First-principles data

| Formula | Symmetry | System | Method | Remark | Result | lab value |
|---|---|---|---|---|---|---|
| rhombohedral ordered PbS0.5Te0.5 | #166 | neutral Li in an interstitial position (Li_i), 28-atom cell | GGA-PBEsol | - | maximum host-atom displacement 0.277 Å | - |
| wurtzite AlN | #186 | Sn replacing Al (SnAl), 1 in 24 | HSE | - | theoretical widest DOS gap near the Fermi level EF 3.743 eV; theoretical HOMO-LUMO energy gap ΔEHL 0.614 eV; M_tot per cell 0.988 μB; maximum local spin moment 0.185 μB | undoped AlN (wurtzite, P63mc): band gap 6.1 eV (0 K) |
| monoclinic ordered LiCl0.75Br0.25(010) surface | #12 | 5.5 Å film | GGA-PBEsol | - | γ_surf 0.39 J m-2 | - |
| tetragonal LaRu2P2 | #139 | - | GGA-PBE | - | a 4.048 Å; c-axis length 10.89 Å; calculated density 7.502 g/cm^3; mean nearest-neighbour (NN) spacing 2.522 Å; minimum nearest-neighbour distance 2.338 Å | a = 4.025, c = 10.662 Å (ThCr2Si2-type tetragonal, powder X-ray diffraction) |
| tetragonal MnFePtCo(110) surface | #99 | 4.1 Å film | GGA-PBE | - | mean density of states in a window of roughly ±0.2 eV centred on EF 0.597 states/eV per atom; spin polarization near EF -18.05 %; maximum local spin moment 3.756 μB | - |
| cubic ordered In0.25Ga0.75Sb | #215 | - | GGA-PBE | - | bulk modulus B 42 GPa | - |
| monoclinic SnGeSb2Se2Te3(010) surface | #8 | 11.8 Å film | GGA-PBEsol | - | valence band maximum below the vacuum level 4.57 eV | - |
| rock-salt HfN | Fm-3m | S substituting for N, 12.5% S | LDA | - | mean density of states in a window of roughly ±0.4 eV centred on EF 0.267 states/eV per atom | - |
| 3C-SiC(110) surface | #216 | 20.1 Å film, hydrogen-capped | HSE06@PBE | - | theoretical lowest direct band-gap energy E_dir 2.530 eV | bulk SiC (3C, F-43m): smallest direct gap 6.0 eV (298 K) |
| rhombohedral MnCoSn2O6 | #146 | - | PBE+U | not the ground state; doubtful: it includes the strain energy of another functional's geometry | mixing energy relative to MnSnO3 and CoSnO3 in the R3c structure 0.121 meV atom⁻¹ | - |
| orthorhombic ordered W0.5Mo0.5Se2 | #51 | - | PET-MAD-S 1.6 (machine-learned potential) | doubtful: it includes the strain energy of another functional's geometry | E_f -0.68 eV atom⁻¹ | - |
| Ga2BAs3 | P3m1 | (11-20) surface, 3.9 Å film | r²SCAN | - | valence band maximum below the vacuum level 5.68 eV | - |
| tetragonal KAlTe2(101) surface | #140 | 10.7 Å film | LDA | - | CBM depth below vacuum 3.13 eV | - |
| orthorhombic V3GeN | #63 | - | GGA-PBEsol | - | volume 11.5 Å^3/atom | - |
| Nb2CSn MAX phase | #194 | O replacing C (OC), 25% O | GGA-PBE | - | mean density of states in a window of roughly ±0.4 eV centred on EF 0.505 states/eV per atom | - |
| rhombohedral CoPtSi4(11-20) surface | #166 | 3.9 Å film | GGA-PBE | doubtful: it includes the strain energy of another functional's geometry | γ_surf 1.34 J m-2 | - |
| monoclinic ordered AlP0.75As0.25 | #8 | - | r²SCAN | - | minimum nearest-neighbour distance 2.361 Å | - |
| FeSe | P4/nmm | sheet, 1 layer | LDA | doubtful: it includes the strain energy of another functional's geometry | E_f -0.29 eV atom⁻¹ | - |
| CoNiSi2 | Pmn21 | (100) surface, 7.8 Å film | GGA-PBEsol | - | vacuum work function 4.71 eV | - |
| AuAlO2 | R-3m | - | GGA-PBE | doubtful: it includes the strain energy of another functional's geometry | E_f -1.85 eV atom⁻¹ | - |
| cubic ZnSe(110) surface | - | 16.2 Å film | r²SCAN | - | CBM depth below vacuum 3.95 eV | electron affinity 4.12 eV ((110) face, photoemission ionisation energy minus band gap) |
| Ga3NAs2 | I-4m2 | (100) surface, 7.6 Å film | HSE03 | doubtful: the step to a band edge, which was taken from another method's bands, may not hold here | theoretical bandgap energy 0.00 eV | - |
| monoclinic Nb2FeNiS2 | #6 | - | PET-OMat-S (machine-learned potential) | doubtful: it relaxed to a cell whose proportions differ from the given one's by over 8% | E_f -0.39 eV atom⁻¹ | - |
| TaWS4 | Cm | sheet, 2 layers | PBE+D3(BJ) | - | mean nearest-neighbour (NN) spacing 2.423 Å; thickness excluding van der Waals radii 9.086 Å; average spacing between adjacent layers 5.935 Å | - |